| formula | space group | system | theory | result | experimental value |
|---|---|---|---|---|---|
| Mn3PtNi2Sb3 | P3m1 | - | DFT (r2SCAN) | density of states within about 0.2 eV of the Fermi level 0.270 states/eV per atom; spin polarisation near the Fermi level 55.19 %; largest spin moment on one atom 3.978 μB | - |
| SrPbAsI | Pmm2 | - | DFT (LDA) | volume 43 Å³/atom | - |
| ZnCd3O4 | P-43m | -1% biaxial strain in the (001) plane | HSE06+D3(BJ)-ATM | calculated smallest direct gap 1.191 eV | unstrained ZnCd3O4 (alloy, Fm-3m): optical gap = 2.8 eV |
| Zr3Sn | Fm-3m | +4.5% uniaxial strain along [111], other dimensions held | SevenNet-0 (machine-learned potential) | energy relative to the unstrained cell 18.39 meV/atom; uniaxial stress, positive in tension 5.441 GPa | - |
| Sr$_3$VMnO$_8$ | R3m, #160 | - | PBEsol+U | calculated band gap 1.4 eV | - |
| ZrTiSn$_2$S$_8$ | C2/m, #12 | biaxially strained by -1.2% in the (001) plane | HSE03 | calculated band gap 0.9 eV | - |
| Si$_4$GeC$_3$ | P$\bar{4}$3m, #215 | biaxially strained by -1% in the (110) plane | DFT-PBE | energy relative to the unstrained cell 3.154 meV/atom; mean in-plane stress, positive in tension -3.558 GPa | - |
| Co$_{20}$Al$_3$C$_6$ | Fm$\bar{3}$m, #225 | - | DFT-PBE | formation energy 0.0 eV/atom | - |